DFT results

Formula, Symmetry, Case, expt., Theory, Remark, Result
YScInN3, "P3m1, trigonal", -, -, PBEsol, -, V/N 12.6 Å3/atom
Pt3Se4Te2, "C2/m, monoclinic", -, -, PBE, -, "near-Fermi-level density of states (DOS, window half-width ≈ 0.2 eV) 0.286 states/eV per atom"
Li3As(111) surface, "Pm-3m, cubic", 11.4 Å thick film, -, PBE, -, "near-Fermi-level density of states (DOS, window half-width ≈ 0.2 eV) 0.428 states/eV per atom"
InGaPSb(11-20) surface, "P3m1, trigonal", 8.4 Å thick film, -, r2SCAN, -, CBM depth below vacuum 3.86 eV
ScTaGe4(110) surface, "F222, orthorhombic", 4.5 Å thick film, -, PBE, -, mean nearest-neighbour (NN) spacing 2.574 Å; extent of the slab's atomic coordinates along the surface normal 3.189 Å; minimum interatomic distance 2.557 Å
InGaAlP3(010) surface, "Cm, monoclinic", 4.0 Å thick film, -, PBE, -, CBM depth below vacuum 3.65 eV
InTe, "R3m, rhombohedral", -, InTe (I4/mcm): formation enthalpy = -17.2 kcal/mol (298 K), PBE+D3(BJ), -, ΔEf -0.27 eV per atom
In2GaAs2Sb(010) surface, "Imm2, orthorhombic", 13.1 Å thick film, -, PBE, -, calculated bandgap 0.43 eV
ilmenite CdSnO3, "R-3, rhombohedral", -, band gap = 3.07 eV (ilmenite), PBEsol, -, calculated bandgap 1.08 eV
HfPdSi(010) surface, "Pnma, orthorhombic", 9.7 Å thick film, -, PBE, -, mean nearest-neighbour (NN) spacing 2.549 Å; extent of the slab's atomic coordinates along the surface normal 8.046 Å; minimum interatomic distance 2.407 Å
CuGaW2O8, "P2, monoclinic", -, -, r²SCAN+D3(BJ), doubtful: it includes the strain energy of another functional's geometry, ΔEf -2.03 eV per atom
ordered PtIn1.5Al0.5(010) surface, "Cmmm, orthorhombic", 6.3 Å thick film, -, PBEsol, -, mean nearest-neighbour (NN) spacing 2.605 Å; extent of the slab's atomic coordinates along the surface normal 5.365 Å; minimum interatomic distance 2.538 Å
In2Ga6Se5S3, P3m1, "Cd substituting for Ga (site 2 of 6), 16.7% Cd", -, PBE+D3(BJ), -, a-axis lattice constant 3.778 Å; mean distance between the dopant and its 4 nearest neighbours 2.627 Å; lattice volume change on a per-atom basis 0.749 %
SiO2, -, "(0001) film, roughly 7 Å in thickness, outermost O sites occupied by Se", -, HSE06@PBE, -, calculated bandgap 3.53 eV
AgAs2(001) surface, "Pnnm, orthorhombic", 6.8 Å thick film, -, PBEsol, -, calculated bandgap 0.00 eV
TiTaGe2Si2, "C2, monoclinic", -, -, PET-OMAD-S (machine-learned potential), -, compression modulus 150 GPa
PdNiGe, P4/nmm, "(100) surface, 3.6 Å film", -, r2SCAN, doubtful: it includes the strain energy of another functional's geometry, surface formation energy 1.58 J m⁻²
Si2N2O, "Cmc2_1, orthorhombic", -, -, B3LYP, -, calculated width of the largest electronic gap close to EF 6.746 eV; calculated gap between the highest occupied and lowest unoccupied levels 6.746 eV
GeSi2, P3m1, "(11-20) surface, 3.9 Å film, hydrogen-capped", -, PBEsol, doubtful: it includes the strain energy of another functional's geometry, surface energy referenced to the bulk and molecular H2 0.125 J m⁻²
FeNiB2, "Pmn2_1, orthorhombic", -, -, LDA, doubtful, "near-Fermi-level density of states (DOS, window half-width ≈ 0.2 eV) 0.294 states/eV per atom"
wurtzite CdS, P63mc, "(10-10) surface, 10.7 Å film", -, r²SCAN+D4, -, surface formation energy 0.51 J m⁻²
alpha-LiAlO2, -, -, -, HSE06@PBE, -, calculated smallest direct gap 8.042 eV
TiPd2Zn(110) surface, "P4/mmm, tetragonal", 4.6 Å thick film, -, PBEsol, -, surface formation energy 1.38 J m⁻²
ordered Cd0.75Hg0.25Te, "Pm, monoclinic", "neutral V_Hg, supercell of 32 atoms", -, PBEsol, -, mean radial displacement of the defect's first coordination shell (positive outward) -0.289 Å; maximum host-atom displacement Δr_max 0.312 Å
Pt2Mo-type MoNi2, Immm, "(001) surface, 11.4 Å film", -, PBEsol, -, "near-Fermi-level density of states (DOS, window half-width ≈ 0.2 eV) 1.046 states/eV per atom"
CuPt-ordered Ga0.5Al0.5As(11-20) surface, "R3m, rhombohedral", 16.0 Å thick film, -, PBEsol, -, valence band maximum below the vacuum level 5.14 eV
CsCl, Pm-3m, -, band gap = 8.2 eV, HSE06@PBE, -, calculated smallest direct gap 6.534 eV
Sb2SeTe2, "R3m, rhombohedral", "sheet, 3 ML", -, HSE06@PBE, doubtful, CBM depth below vacuum 4.98 eV
MgCdSnSiO6, R3, "neutral Mg vacancy, 70-atom cell, from the pure elements", -, r²SCAN+rVV10, doubtful: it includes the strain energy of another functional's geometry, E_form 9.02 eV
ordered Ge0.5Si0.5O2, "P-42_1m, tetragonal", -, -, LDA, -, V/N 8.4 Å3/atom
Li3FeF6, "P-31m, trigonal", "neutral V_F, supercell of 30 atoms", -, LDA, -, net spin magnetisation per cell 14 μ_B; largest single-site spin moment (m_max) 3.997 μ_B
AlN, "F-43m, cubic", -, "AlN (F-43m): smallest direct gap = 5.93 eV (film, spectroscopic ellipsometry)", LDA, -, calculated smallest direct gap 4.373 eV